| Formula | Space group | System | Theory | Remark | Result | experiment |
|---|---|---|---|---|---|---|
| Nb2O5 | No. 59 | - | revTPSS | doubtful: it includes the strain energy of another functional's geometry | formation energy -2.61 eV per atom | Nb2O5 (phase not stated): formation enthalpy -455.2 kcal/mol (298 K, combustion calorimetry) |
| Mo2SSe3 | P-3m1 | +1.6% biaxial strain in the (0001) plane | GFN1-xTB (tight binding) | doubtful: it relaxed to a cell whose proportions differ from the given one's by over 8% | volume 20.2 Å³ per atom | - |
| CsSnI2Br perovskite | No. 123 | -0.75% uniaxial deformation along [100] | PET-MAD-S 1.6 (machine-learned potential) | without LO-TO splitting | highest zone-center phonon frequency 64 cm⁻¹ | - |
| NbTaC2 | No. 123 | - | PET-OMat-S (machine-learned potential) | without LO-TO splitting | highest zone-center phonon frequency 573 cm⁻¹ | - |
| MnFeNi2 | No. 47 | - | DFT (PBEsol) | not the ground state | net magnetic moment 1.21 μB per atom | - |
| Tl6WO6 | No. 148 | - | DFT (PBEsol) | doubtful: it includes the strain energy of another functional's geometry | formation energy -1.06 eV per atom | - |
| LaNi3B4O12 | No. 155 | - | PBE+U | - | lattice constant a 9.646 Å; lattice constant c 7.840 Å | - |
| Mo4SSe5Te2 | No. 6 | - | r²SCAN+rVV10 | - | theoretical smallest direct gap 1.123 eV | - |
| PbCaFeNbO6 | No. 216 | - | DFT (PBE) | - | net magnetic moment 0.50 μB per atom | - |
| Ti2W2AlC3 | No. 156 | - | DFT (PBE) | - | volume 12.0 Å³ per atom | - |
| La7Pd3 | No. 186 | - | DFT (PBE) | - | volume 30.9 Å³ per atom | - |
| CuBiO2 | No. 166 | - | DFT-LDA | - | formation energy -0.78 eV per atom | - |
| C15 CaAl2 | Fd-3m | - | DFT (r2SCAN) | - | volume 21.2 Å³ per atom | volume 21.49 Å³/atom (diffraction) |
| ZrHfO4 | No. 26 | - | RPBE | - | theoretical smallest direct gap 4.226 eV | - |
| LiMg | No. 123 | - | DFT (PBEsol) | - | density 1.304 g/cm³; mean distance to the nearest neighbour 2.957 Å; mean distance from the Mg site to its 12 nearest neighbours 3.095 Å | - |
| ZrTaSi2 | No. 166 | - | DFT (PBE) | - | density of states within about 0.2 eV of the Fermi level 0.586 states/eV per atom; mean Fermi velocity 4.244 10⁵ m/s; shear modulus (Hill average) 56.82 GPa; Young's modulus (Hill average) 149.5 GPa; elastic constant C11 212.2 GPa; elastic constant C12 76.73 GPa | - |